Calculated properties

r2SCAN run on cubic intermetallic Sc2AuCu (Fm-3m) finished: formation energy = -0.59 eV/atom
HSE06 run on hexagonal CsPbCO3F (P-6m2), +0.5% biaxial strain in the (0001) plane finished: strain normal to the (0001) plane = -0.357 %
PET-OMat-S (machine-learned potential) run on rhombohedral ZnAlSbTe (R3m), +2% uniaxial strain along [1-100] finished: volume = 30.2 Å³/atom
r2SCAN run on triclinic BaCa8As5P (P1) finished: hole mass (harmonic mean over directions) = 0.627 m_e, shear modulus (Hill average) = 21.23 GPa, Young's modulus (Hill average) = 54.11 GPa, highest zone-centre vibration of the computed cell = 274.2 cm⁻¹, energy of mixing from BaCa8As6 and BaCa8P6 in the R-3 structure = 0.950 meV/atom, Poisson's ratio (Hill average) = 0.275
PBEsol run on Hf4AlP (I422) finished: resistivity times mean free path, ρλ (in the basal plane) = 30.66 10⁻¹⁶ Ω m², resistivity times mean free path, ρλ (along c) = 16.66 10⁻¹⁶ Ω m², Poisson's ratio (Hill average) = 0.232, longitudinal speed of sound in a polycrystal = 4.732 km/s, transverse speed of sound in a polycrystal = 2.796 km/s, elastic Debye temperature = 349.7 K
PBEsol run on monoclinic ordered PtSn0.5Si0.5S (P21) finished: bulk modulus = 145 GPa
PBEsol run on trigonal MgCdSnS3 (magnesium cadmium tin sulfide) (P3m1) finished: bulk modulus = 74 GPa
r2SCAN run on tetragonal GdOF (gadolinium oxyfluoride) (P4/nmm) finished: calculated band gap = 2.80 eV
PET-OMat-S (machine-learned potential) run on CsKNa2Te2 (P4mm), +2.4% biaxial strain in the (110) plane finished: volume = 40.3 Å³/atom
SevenNet-0 (machine-learned potential) run on HgTe (P42/mnm), +0.5% biaxial strain in the (001) plane finished: volume = 39.2 Å³/atom; vs experiment: unstrained HgTe (F-43m): volume 33.50 Å³/atom (diffraction)
PBEsol+D3(BJ) run on cubic Ga4As3Bi (P-43m) finished: volume = 24.3 Å³/atom
HLE17 run on trigonal Mg2CdZn3S6 (magnesium cadmium zinc sulfide) (P3m1) finished: hole mass (harmonic mean over directions) = 0.827 m_e
PBEsol run on KNa4F5 (R-3m) finished: elastic constant C33 = 77.94 GPa, elastic constant C44 = 31.99 GPa, Poisson's ratio (Hill average) = 0.243, longitudinal speed of sound in a polycrystal = 5.386 km/s, transverse speed of sound in a polycrystal = 3.138 km/s, elastic Debye temperature = 434.8 K
MACE-MPA-0 (machine-learned potential) run on tetragonal intermetallic Co4Pd5 (I4/mmm) (remark: without LO-TO splitting) finished: highest zone-center phonon frequency = 204 cm-1
HSE06@PBE run on orthorhombic NaO (sodium peroxide) (Immm) finished: calculated smallest direct gap = 4.224 eV
PET-OMat-S+D3(BJ) (machine-learned potential) run on In3PAs2 (Pmm2) finished: lowest optical phonon at the zone centre (negative if imaginary) = 39.30 cm⁻¹, mean lattice thermal conductivity at 300 K = 19.67 W/(m K), mean lattice thermal conductivity at 300 K with a single isotope of each element = 19.71 W/(m K)
r2SCAN run on trigonal ordered Al0.5Ga1.5NAs (P3m1), at 4 GPa finished: lattice constant a = 3.536 Å, lattice constant c = 11.66 Å, density = 5.444 g/cm³, mean distance to the nearest neighbour = 2.093 Å, mean distance from the N site to its 4 nearest neighbours = 2.048 Å
MACE-MPA-0 (machine-learned potential) run on cubic intermetallic TiCu3 (Fm-3m) (remark: without LO-TO splitting) finished: highest zone-center phonon frequency = 241 cm-1
optB88-vdW run on hexagonal SrHOI (P63mc), at 6 GPa finished: calculated band gap = 3.96 eV
AM05 run on monoclinic Na2SnZrSeS3 (Pm) finished: formation energy = -1.11 eV/atom
PET-OMat-S (machine-learned potential) run on cubic NiCuTe (nickel copper telluride) (F-43m), -2% biaxial strain in the (001) plane finished: lowest optical phonon at the zone centre (negative if imaginary) = 110.6 cm⁻¹
rVV10 run on trigonal HfPt3S8 (hafnium platinum sulfide) (P-3m1) (remark: without LO-TO splitting) finished: highest zone-center phonon frequency = 323 cm-1
HSE06 run on cubic ordered Mg2Sn0.5Si0.5O4 (F-43m) finished: mean electron effective mass = 0.36 m_e
r2SCAN+SOC run on orthorhombic intermetallic SrAl2PtPb (Fmm2) finished: calculated band gap = 0.00 eV